anti-CdCl2-type Cs2O: theory against experiment

Lattice constant a
- calculated, PBEsol: 4.125 Å
- calculated, r²SCAN: 4.204 Å
- measured: 4.256 Å (diffraction)
- measured: 4.25 Å (anti-CdCl2 type)
- measured: 4.28 Å (C19 (CdCl2 type))
- measured: 4.269 Å (anti-CdCl2 type)

Direct gap
- calculated, PBE0: 3.31 eV
- calculated, TASK: 3.92 eV
- calculated, r2SCAN+D4: 1.83 eV
- calculated, PBE: 1.50 eV
- calculated, HSEsol: 2.49 eV
- calculated, PBE+D3(BJ): 1.56 eV
- calculated, PBEsol: 1.49 eV
- calculated, LDA: 1.40 eV
- calculated, r²SCAN: 1.83 eV
- calculated, PBE0@PBE: 3.57 eV
- calculated, GW (G₀W₀@r2SCAN): 2.99 eV
- calculated, GW (G₀W₀@PBE): 2.17 eV
- calculated, revPBE+D3(BJ): 1.67 eV
- calculated, HSE06: 2.92 eV
- measured: 2.2 eV (smallest direct gap, powder, 4.2 K, optical absorption)

Density
- calculated, SCAN: 4.65 g/cm³
- calculated, r2SCAN+rVV10: 4.89 g/cm³
- calculated, r²SCAN: 4.543 g/cm³
- calculated, HSE06+D3: 4.68 g/cm³
- calculated, vdW-DF3-opt2: 4.83 g/cm³
- calculated, PBEsol: 4.613 g/cm³
- measured: 4.68 g/cm³
- measured: 4.65 g/cm³
- measured: 4.69 g/cm³ (CdCl2 type, pycnometric)
- measured: 4.71 g/cm³ (anti-CdCl2 type, powder, calculated from measured lattice constants, X-ray density)